First-principles data

| Compound | Symmetry | Case | Theory | Remark | Bulk modulus [GPa] | measured |
|---|---|---|---|---|---|---|
| cubic Ti1 Zn7 | Fm3̄m | - | SevenNet-0 (machine-learned potential) | - | 83 | - |
| V6Pb2O | P-3m1 | - | PET-MAD-S 1.6 (machine-learned potential) | - | 133 | - |
| rhombohedral H2 S1 Se3 V2 | R3m | - | PET-OMAD-S+D3(BJ) (machine-learned potential) | doubtful: it relaxed to a cell whose proportions differ from the given one's by over 8% | 76 | - |
| orthorhombic Pt1 Zn1 | Pmmn | - | r2SCAN meta-GGA | - | 174 | - |
| TaWCo3Ni3 | Amm2 | - | HSE06 hybrid DFT | - | 281 | - |
| trigonal Ac2 Cl2 Si1 | P3̄m1 | - | rev-vdW-DF2 | - | 48 | - |
| Fe5Sn | P4/mmm | - | HSE06 hybrid DFT | - | 105 | - |
| MgSiN2 | Cm | - | SevenNet-l3i5+D3(BJ) (machine-learned potential) | - | 179 | MgSiN2 (Pna21): bulk modulus 184 GPa (powder) |
| cubic Ge1 N1 Sc3 | Pm3̄m | - | HSE06 hybrid DFT | - | 125 | - |
| trigonal Cd1 Hg1 Se3 Zn1 | P3m1 | with the lattice vectors of CdHgZnS₃ | Stillinger-Weber (force field) | - | 84 | - |
| Sr2ZnO3 | P-3m1 | on the lattice of Ca2ZnO3 | DFT-LDA | - | 239 | - |
| cubic H6 In1 Tl1 | Fm3̄m | - | r2SCAN meta-GGA | - | 46 | - |
| rhombohedral Ba2 Pd1 Te1 | R3̄m | - | MACE-MPA-0 (machine-learned potential) | - | 27 | - |
| orthorhombic Cd1 Pb1 Se4 Sn2 | Cmmm | - | N12 | - | 52 | - |
| Ti2BiAs | R-3m | - | PET-MAD-S 1.6 (machine-learned potential) | - | 89 | - |
| orthorhombic As1 Co1 Ir1 La1 P1 | C222 | - | DFT (PBEsol) | - | 126 | - |
| rhombohedral O6 Pb3 Sn1 | R3 | - | r²SCAN+rVV10 | - | 53 | - |
| rhombohedral Ag1 Pt7 | R3̄m | - | EAM (force field) | - | 233 | - |
| rhombohedral Bi1 Ga1 Mg2 O6 | R3 | - | r2SCAN meta-GGA | - | 165 | - |
| trigonal Hg5 S4 Te2 Zn1 | P3m1 | - | DFT (PBEsol) | - | 52 | - |
| monoclinic Mg2 O6 Sc1 W1 | C2/m | - | SevenNet-0 (machine-learned potential) | - | 157 | - |
| Ba6MgLi | I4/mmm | - | DFT (PBEsol) | - | 10 | - |
| perovskite KTaO₃ | - | - | DFT (PBEsol) | - | 204 | bulk modulus 230 GPa |
| monoclinic Li2 Sc1 Se4 Y1 | P2/m | - | SevenNet-0 (machine-learned potential) | - | 45 | - |
| orthorhombic Cs1 F5 Fr1 Mn1 | Pmmm | with the lattice vectors of FrRbMnF₅ | DFT (PBEsol) | - | 30 | - |
| Mg2Cd5S5Se2 | Cm | - | PET-OMat-S (machine-learned potential) | - | 50 | - |
| monoclinic Al1 Ta5 | C2/m | - | HSE06 hybrid DFT | - | 189 | - |
| FePt6Pd | I4/mmm | - | EAM (force field) | - | 287 | - |
| orthorhombic Au1 Cs1 Se2 Zn1 | Cmme | - | MACE-MPA-0 (machine-learned potential) | - | 17 | - |
| Ni5Sn2 | P4/mmm | on the lattice of Pt5Sn2 | HSE06 hybrid DFT | - | 31 | - |
| ZnCu7 | Fm-3m | - | GFN1-xTB (tight binding) | - | 62 | - |
| VPt2SSe5 | P3m1 | on the lattice of TaPt2SSe5 | rVV10 | - | 35 | - |